Within TM, CdI2-type VTe2 ([0001] axis strained by +1%, remaining dimensions unchanged) is found to have a magnetic moment of 0.4 μB per atom.
Cs2La2TeSe3 (P3m1) (+3% biaxial strain in the (11-20) plane) was studied in PBEsol, where its volume equals 38 Å³ per atom.
Ba3SrGe2O6 (P-3m1) (-1% biaxial strain in the (10-10) plane) was studied in HSE06, where its calculated band gap equals 3.2 eV.
CdAg2SiS3Te (Cm) (+2.4% (001) biaxial strain) was studied in r²SCAN, where its hole mass (harmonic mean over directions) equals 0.789 m_e, its energy relative to the unstrained cell equals 4.306 meV/atom and its mean in-plane stress, positive in tension equals 1.201 GPa.
Within r2SCAN+D3(BJ), TiHfTe4 (P-1) is found to have a formation energy of -0.9 eV per atom.
SeO2 (Pmc21) (-1.5% biaxial strain in the (100) plane) was studied in TASK, where its calculated smallest direct gap equals 5.008 eV.
Within optB88-vdW, Zr5As4 (P6_3/mcm) (lattice parameters set to Zr5Sb4 values) is found to have a calculated band gap of 0.0 eV.
MoV2Ge2 (P4/mbm) (-1% (110) biaxial strain) was studied in rVV10, where its density of states within about 0.2 eV of the Fermi level equals 0.924 states/eV per atom.
Within PBEsol, NiBeMg5Se8 (Immm) is found to have a shear modulus (Hill average) of 32.40 GPa, a Young's modulus (Hill average) of 81.50 GPa, a Poisson's ratio (Hill average) of 0.258, a longitudinal speed of sound in a polycrystal of 4.671 km/s, a transverse speed of sound in a polycrystal of 2.668 km/s and an elastic Debye temperature of 325.4 K.
Within PBE+U, Gd2Pt4Hg2As3 (I41/amd) is found to have a lattice constant a of 4.231 Å and a lattice constant c of 51.80 Å.
Within r²SCAN, Al2B4As3PSb2 (Cm) ([010] axis strained by +3%, remaining dimensions unchanged) is found to have a calculated band gap of 0.5 eV.
Within TM, AlCuRuZr (F-43m) is found to have a density of states within about 0.2 eV of the Fermi level of 0.599 states/eV per atom and a mean Fermi velocity of 4.411 10⁵ m/s.
Within vdW-DF3-opt2, AgAu8 (I4/mmm) is found to have a density of states within about 0.2 eV of the Fermi level of 0.267 states/eV per atom.
Within LAK, PbGe2SSe2 (Imm2) (pressure: 2 GPa) is found to have a median energy of the optical transitions of 3.220 eV.
Within PET-MAD-S 1.6+D3(BJ) (machine-learned potential), Zn3Hg2Cd3S8 (P3m1) (remark: without LO-TO splitting) is found to have a highest zone-center phonon of 340 cm⁻¹.
Mo2VPt2Se10 (P-3m1) was studied in rVV10, where its density of states within about 0.4 eV of the Fermi level equals 0.562 states/eV per atom, its spin polarisation near the Fermi level equals 23.81 % and its largest spin moment on one atom equals 1.306 μB.
Within r²SCAN, La2Ir3CuAl4 (P-4m2) is found to have a formation energy of -0.8 eV per atom.
Cu2MoSe4 (I-42m) was studied in r2SCAN+rVV10, where its lattice constant a equals 5.512 Å, its lattice constant c equals 10.73 Å, its density equals 5.488 g/cm³, its mean distance to the nearest neighbour equals 2.376 Å, its shortest distance from Mo to its first shell of neighbours equals 2.365 Å and its longest distance from Mo to its first shell of neighbours equals 2.365 Å.
Within r2SCAN+SOC, RhLuLiSb (F-43m) is found to have a hole mass (harmonic mean over directions) of 0.244 m_e.
CuTa2CS2 (P3m1) was studied in RPA@r2SCAN, where its formation energy equals -0.9 eV per atom.
Within PBEsol, Co2RuFeY4 (Pm) is found to have a density of states within about 0.2 eV of the Fermi level of 0.977 states/eV per atom, a spin polarisation near the Fermi level of -32.35 % and a largest spin moment on one atom of 1.284 μB.
WCuSr2O6 (C2/m) was studied in PBEsol, where its density of states within about 0.2 eV of the Fermi level equals 0.142 states/eV per atom, its spin polarisation near the Fermi level equals -39.85 % and its largest spin moment on one atom equals 0.596 μB. Experiment gives WCuSr2O6 (I4/m) an ordered moment of 0.57 μB (for Cu, at 3 K, by neutron diffraction, on a powder).
Within HSE06+D3, C2H6Zn (P2_1/c) (pressure: 3 GPa) is found to have a lattice constant a of 6.547 Å, a lattice constant b of 6.930 Å, a lattice constant c of 7.193 Å, a density of 2.201 g/cm³, a mean distance to the nearest neighbour of 1.183 Å and a shortest distance from H to its first shell of neighbours of 1.087 Å.
PdNa2Cl6 (R-3) was studied in vdW-DF-cx, where its lowest optical phonon at the zone centre (negative if imaginary) equals 61.42 cm⁻¹.
AgCr3Se8 (C2/m) (FM state) was studied in r²SCAN, where its calculated band gap equals 0.0 eV.
Within r²SCAN, Nb3WPt4Si4 (Pm) is found to have a volume of 15 Å³ per atom.
Within PET-OMat-S (machine-learned potential), FeMnNbHf (F-43m) is found to have a volume of 15 Å³ per atom.
SbI3Cl8 (P-1) was studied in r2SCAN+D3(BJ), where its electron effective mass equals 2.06 electron masses.
NiCo3Ti2SiGe3 (P1) (ε_[100] = -1%, uniaxial) was studied in MACE-MPA-0 (machine-learned potential), where its energy relative to the unstrained cell equals 1.096 meV/atom and its uniaxial stress, positive in tension equals -2.577 GPa.
Within PBEsol, AlAg2MgBa (I-4m2) is found to have a lowest optical phonon at the zone centre (negative if imaginary) of 79.14 cm⁻¹.
Within r²SCAN, GaAl3Ru4V4Nb4 (P-43m) is found to have a formation energy of -0.5 eV per atom.
Within RPA@r2SCAN, InIr7 (Fm-3m) is found to have a formation energy of 0.0 eV per atom.